First-principles data

ordered Hf0.5Ti0.5O2 in Pc, monoclinic, neutral antisite hafnium on the titanium sublattice, 24-site supercell, all Δμ = 0 relative to the elemental phases by SevenNet-l3i5 (machine-learned potential) → formation energy -1.32 eV
ordered In0.75Ga0.25Sb in Cm, monoclinic, (010) surface plane, film 6.9 angstroms in thickness by r2SCAN meta-GGA → calculated smallest direct gap 0.690 eV
CuInP2Se6 in P-31c, sheet, 1 layer by PBEsol+D3(BJ) → calculated band gap 0.59 eV
ordered Cd0.5Zn0.5Se in R3m, rhombohedral, gold substitutional on cadmium, 1-in-7 replacement by DFT-LDA → calculated widest gap near the Fermi level 0.233 eV, calculated gap between filled and empty levels 0.000 eV; vs lab value: undoped Cd0.5Zn0.5Se (alloy, F-43m): band gap 2.1 eV (experimental value quoted from Adachi's 2009 compilation)
Li2AgCd in F-43m by GGA-PBEsol → lowest optical phonon at the zone centre (negative if imaginary) 124.6 cm⁻¹
Fe2 Pd1 Pt1 in Pmmm, orthorhombic, (110) surface plane, film 4.3 angstroms in thickness by DFT-LDA → density of states within about 0.2 eV of the Fermi level 0.924 states/eV per atom, spin polarisation near the Fermi level -64.04 %, largest spin moment on one atom 3.025 μB
Al2 Co1 Ni1 in P4/mmm, tetragonal by GGA-PBE → lattice constant a 2.895 Å, lattice constant c 5.703 Å, density 5.961 g/cm³, mean distance to the nearest neighbour 2.488 Å, shortest distance between two atoms 2.480 Å
GeSiO4 in P21/c, (001) surface, 9.4 Å film by GGA-PBEsol → electron affinity 4.73 eV
ordered PtS0.5Se1.5 in P2/m, monoclinic, nanosheet, number of layers: 1 by r2SCAN+D3(BJ) → formation energy -0.36 eV per atom
As2 Na1 Sn2 in R-3m, rhombohedral, (11-20) surface plane, film 8.1 angstroms in thickness by GGA-PBEsol → calculated band gap 0.00 eV; vs lab value: bulk As2 Na1 Sn2 (R-3m): band gap 0 eV (metallic, no gap)
Ge1 Se2 in I-42d, tetragonal, (110) surface plane, film 10.7 angstroms in thickness by GGA-PBEsol → electron affinity 4.74 eV
In1 Te1 in P6_3/mmc, hexagonal, nanosheet, 3L by r2SCAN+rVV10 → electron effective mass 0.31 electron masses
Hf1 Pt1 Se4, nanosheet by GGA-PBEsol → ionization energy 5.17 eV
N2 Si1 Zn1 in R3m, rhombohedral, (11-20) surface plane, film 4.6 angstroms in thickness by GGA-PBE → electron affinity 4.51 eV
Ag1 Cr1 Se1 Te1 in Cm, monoclinic by HSEsol → largest spin moment on one atom 3.252 μB
As1 Nb3 P2 in Imm2, orthorhombic, lead substitutional on arsenic (site 2 of 2), x_Pb = 16.7% by GGA-PBE → density of states within about 0.4 eV of the Fermi level 0.334 states/eV per atom
Pb2O3 in Cmcm, (010) surface, 5.5 Å film by GGA-PBEsol → calculated smallest direct gap 2.155 eV
BaCa2S3 in P-3m1, (11-20) surface, 8.3 Å film by HSE06@PBE → ionization energy 4.92 eV
Mg1 O3 Si1 in C2/m, monoclinic by DFT-LDA → hole mass (harmonic mean over directions) 2.720 m_e
In2PSb in R-3m, (11-20) surface, 4.0 Å film by GGA-PBE → work function 4.66 eV
hcp Al in P63/mmc, (10-10) surface, 4.9 Å film by EAM (force field) → surface energy 0.90 J/m²; vs lab value: Al (Fm-3m): mean surface energy 0.98 J/m² (solid-vapor surface)
Mg2 O6 Sn1 Ti1 in R3, rhombohedral, neutral hydrogen at an interstitial site, 40-site supercell, all Δμ = 0 relative to the elemental phases by PET-OMat-S (machine-learned potential) → formation energy 0.48 eV
fluorite-type CoSi2 in Fm-3m, cubic by AM05 → density of states within about 0.2 eV of the Fermi level 0.343 states/eV per atom, mean Fermi velocity 7.493 10⁵ m/s
As1 Ga2 N1 in R3m, rhombohedral, sulfur substitutional on nitrogen, 1-in-7 replacement by GGA-PBE (remark: doubtful: it includes the strain energy of another functional's geometry) → substitution energy -1.44 eV